Calculated properties

Crystal & Space group & System & Theory & Remark & Result & lab value \\
\hline
Sc3In2Al3N8 & C2/m & +2.25% shear strain between [100] and [010] & PBEsol & doubtful: the differences between the cells may be largely numerical noise or rounding & electron band mass 0.53 m_e & - \\
Al2LuYO6 & P-3m1, trigonal & under biaxial strain of +1% in the (0001) plane & PBE & - & perpendicular strain ε⊥ along the (0001) normal -1.019 % & - \\
TiCo2Hg & Fm-3m & on the lattice of TiCo2Sn & PBE & - & mean NN distance 2.636 angstrom; mean bond length between the Hg site and its 8 nearest neighbours 2.636 angstrom & - \\
HfSSe & P3m1 & -1.5% biaxial strain in the (0001) plane & PBE+D3(BJ) & - & lattice parameter a 3.605 angstrom; c lattice constant 5.946 angstrom; D_calc 7.184 g/cc; mean NN distance 2.572 angstrom; minimum first-shell distance around Hf 2.529 angstrom; maximum distance from Hf to its first-shell neighbors 2.659 angstrom & - \\
ordered Zr0.5Ti0.5N & P-3m1, trigonal & - & PW91 & doubtful: it includes the strain energy of another functional's geometry & formation energy -1.7 eV atom⁻¹ & - \\
Si3GeSn2 & Imm2 & - & LDA & - & elastic Debye temperature θD 356.9 K & - \\
AgKBr2 & P-3m1, trigonal & at a pressure of 2 GPa & TPSS & - & theoretical energy band gap 2.6 eV & - \\
ordered Sn0.25Si0.75 & R3m, rhombohedral & - & GFN1-xTB (tight binding) & - & cell volume per atom 24 Å³/atom & - \\
TaMoN2 & C2/m & -1.6% uniaxial strain along [010] & PET-MAD-S 1.6 (machine-learned potential) & - & strain energy Es 3.249 meV atom⁻¹; uniaxial stress (tension positive) -6.216 GPa & - \\
PbFe2SrO6 & P4/mmm, tetragonal & at a pressure of 2 GPa & LDA & - & ΔV/V0 -1.068 % & - \\
NiHfSi2 & P4/mmm, tetragonal & - & MACE-MPA-0 (machine-learned potential) & - & single-crystal elastic constant C44 79.30 GPa; ν (Hill average) 0.353; vL (polycrystal) 5.383 km s⁻¹; shear sound speed (polycrystalline) 2.563 km s⁻¹; elastic Debye temperature θD 355.5 K & - \\
SnSiGe & Cm, monoclinic & under biaxial strain of +1.6% in the (100) plane & r²SCAN & - & theoretical direct band gap 0.361 eV & - \\
ordered Hf0.25Zr0.25Ti0.5O2 & Pmmm, orthorhombic & - & r²SCAN & doubtful & electron band mass 1.06 m_e & - \\
CoPt2NiSi4 & Pm & +4.5% biaxial strain in the (001) plane, other dimensions held & PET-OMat-S (machine-learned potential) & - & strain energy Es 63.43 meV atom⁻¹; mean in-plane stress σ∥ (positive = tensile) 14.78 GPa & - \\
Ga2ZnO4 spinel & - & - & LDA & - & theoretical direct band gap 2.936 eV & - \\
TiZr2N3 & C2/m, monoclinic & - & PBE & - & cell volume per atom 11 Å³/atom & - \\
Li3Cu & Pm-3m & - & r²SCAN & - & cell volume per atom 15 Å³/atom & - \\
Sn2Au2CuAg & Immm, orthorhombic & -1.5% strain applied along the [001] axis & PBE & - & lattice parameter a 4.090 angstrom; cell parameter along the b axis 4.293 angstrom; c lattice constant 13.57 angstrom; D_calc 11.19 g/cc; mean NN distance 2.771 angstrom; minimum first-shell distance around Sn 2.760 angstrom & - \\
ScAlO3 & C2/m & +0.8% biaxial strain in the (001) plane & PBE & - & cell volume per atom 12 Å³/atom & unstrained ScAlO3 (Pnma): volume 9.30 Å³/atom (283 K, diffraction) \\
NaNO3 & R32, rhombohedral & shear strain of +6.75% between the [1-100] and [0001] directions & PBE & - & mean NN distance 1.496 angstrom; minimum first-shell distance around O 1.268 angstrom; maximum distance from O to its first-shell neighbors 1.268 angstrom & - \\
CuInS & Cmme, orthorhombic & - & SevenNet-l3i5 (machine-learned potential) & doubtful: it relaxed to a cell whose proportions differ from the given one's by over 8%; without LO-TO splitting & top zone-centre optical mode 439 cm-1 & - \\
Nb3Ta4C7 & R3m, rhombohedral & - & PBEsol & - & formation energy -0.7 eV atom⁻¹ & - \\
Ni6BSi2 & P-62m, hexagonal & - & PBEsol & - & N(E) within ~0.2 eV of EF 0.457 states/eV per atom & - \\
TiO2 & P4_2/nmc, tetragonal & - & GW (G0W0@PBE) & - & theoretical direct band gap 3.907 eV & TiO2 (anatase, I41/amd): smallest direct gap 3.5 eV \\